Simulation summary

Crystal	Symmetry	System	experiment	Theory	Remark	Result
CaCu2AgZn2	P-3m1	-	-	r²SCAN+rVV10	-	E<sub>f</sub> -0.11 eV per atom
Hf<sub>2</sub>Ti<sub>3</sub>VN<sub>6</sub>	P-3m1	-	-	PET-MAD-S 1.6 (machine-learned potential)	-	elastic stiffness coefficient c<sub>44</sub> 185.8 GPa; Poisson's ratio (Voigt–Reuss–Hill average) 0.253; aggregate compressional wave velocity V<sub>P</sub> 7.143 km/s; transverse elastic wave velocity in the polycrystal 4.106 km/s; Debye temperature from elastic constants 628.1 K
Sc<sub>3</sub>CoAl<sub>3</sub>SiGe	P-6	-	-	TM	-	E<sub>f</sub> -0.77 eV per atom
In<sub>2</sub>AlAs<sub>3</sub>	Imm2	at the lattice parameters of In<sub>2</sub>AlP<sub>3</sub>	-	HSE06	-	computed band gap 1.77 eV
CaLaMg4	Immm	-	-	HSE06	-	mean atomic volume 29.7 Å3/atom
Ni<sub>2</sub>Al	Cmc2<sub>1</sub>	-	-	HISS	-	computed band gap 0.00 eV
KAlS<sub>3</sub>	Cmc2<sub>1</sub>	-	-	PBE0-1/3	-	computed band gap 2.05 eV
NaCl-type cadmium(II) sulfide	-	under uniaxial strain of -1% in the [111] direction	unstrained CdS (F-43m): volume 24.81 Å³/atom (diffraction)	PBEsol+D3	-	mean atomic volume 19.3 Å3/atom
NiZrO<sub>3</sub>	R-3	under biaxial strain of +1.5% in the (10-10) plane	-	M06-SX	-	largest single-site spin moment (m<sub>max</sub>) 1.771 Bohr magnetons
inverse Heusler Mn2CoSi	F-43m	-	-	PET-OMat-S (machine-learned potential)	-	mean atomic volume 11.1 Å3/atom
ordered Cs<sub>0.5</sub>K<sub>0.5</sub>S	Imm2	-	-	LDA	-	mean atomic volume 34.8 Å3/atom
rock salt zirconium mononitride	Fm-3m	strained +6.75% in shear between [001] and [110]	-	MACE-MPA-0 (machine-learned potential)	-	strain energy 18.21 meV/atom; τ<sub>shear</sub> 7.170 GPa
MgTeO<sub>4</sub>	I-4	-	-	revTPSS	-	electron effective mass m* 0.80 m0
Sn<sub>4</sub>Ge<sub>7</sub>Si	P3m1	-	-	MACE-MPA-0 (machine-learned potential)	-	E<sub>f</sub> 0.07 eV per atom
Ni2CuAl3	Cmmm	at 20 GPa	-	r²SCAN+rVV10	-	mean density of states in a window of roughly ±0.2 eV centred on E<sub>F</sub> 0.233 states/eV per atom
BiInSb<sub>2</sub>Se<sub>6</sub>	R3m	-	-	rVV10	doubtful: the gap is so narrow that the bands may be inverted	reciprocal of the direction-averaged inverse hole effective mass 0.239 m0
TlGaCl<sub>5</sub>F	P1	-	-	PBEsol	doubtful	reciprocal of the direction-averaged inverse hole effective mass 2.055 m0
Au2SiSe3	Cc	-	-	r2SCAN	-	computed minimum vertical band gap 1.512 eV
TiNbMoPt	F-43m	at the lattice parameters of TiNbMoCo	-	PBEsol	-	softest optical mode frequency at q = 0 (negative if unstable) 183.4 cm^-1
trifluorosilane	Cmc2<sub>1</sub>	pressure: 4.5 GPa	-	r²SCAN+D3(BJ)	-	mean atomic volume 10.8 Å3/atom
cotunnite-type calcium difluoride	-	-	CaF2 (Fm-3m): volume 13.59 Å³/atom (diffraction)	MS1	-	mean atomic volume 12.8 Å3/atom
hafnium molybdate	P-3m1	-	-	vdW-DF	doubtful: it relaxed to a cell whose proportions differ from the given one's by over 8%	computed band gap 3.08 eV
YRhC2	Amm2	-1% uniaxial strain along [010]	-	HSE06	-	softest optical mode frequency at q = 0 (negative if unstable) 148.9 cm^-1
Ca<sub>2</sub>AgGa	P4/mmm	-	-	r²SCAN+SOC	-	E<sub>f</sub> -0.38 eV per atom
NaLi<sub>2</sub>GaI<sub>4</sub>	I4/mmm	-	-	PBEsol	doubtful: the cell and its end members may not have kept one structure	E<sub>mix</sub> (ref. Na<sub>3</sub>GaI<sub>4</sub> and Li<sub>3</sub>GaI<sub>4</sub>, both I4/mmm) 16.63 meV/atom
B<sub>7</sub>P<sub>2</sub>As<sub>3</sub>Sb<sub>2</sub>	R3m	-	-	HSE06	-	computed band gap 0.97 eV
Pt2CuZn	Pmmm	-	-	r²SCAN+SOC	-	mean density of states in a window of roughly ±0.2 eV centred on E<sub>F</sub> 0.353 states/eV per atom; mean Fermi velocity ⟨v<sub>F</sub>⟩ 6.865 10⁵ m/s
Pb<sub>3</sub>Zn<sub>2</sub>S<sub>5</sub>	R3m	-	-	r²SCAN+rVV10+SOC	-	E<sub>f</sub> -0.70 eV per atom
SrSnWO<sub>6</sub>	P312	-	-	PBE0-1/3	without LO-TO splitting	highest-frequency Γ mode without LO–TO splitting 821 cm^-1
KRbCrH<sub>5</sub>	Pmmm	-	-	r²SCAN+rVV10	not the ground state; doubtful	reciprocal of the direction-averaged inverse hole effective mass 8.737 m0
Fr<sub>3</sub>Cs<sub>3</sub>H<sub>2</sub>F<sub>4</sub>	C2/m	-	-	PBEsol	-	computed minimum vertical band gap 2.847 eV
Pt3Cd	Pm-3m	on the lattice of Pt3In	-	MS-B86bl	-	mean density of states in a window of roughly ±0.2 eV centred on E<sub>F</sub> 0.901 states/eV per atom; mean Fermi velocity ⟨v<sub>F</sub>⟩ 4.416 10⁵ m/s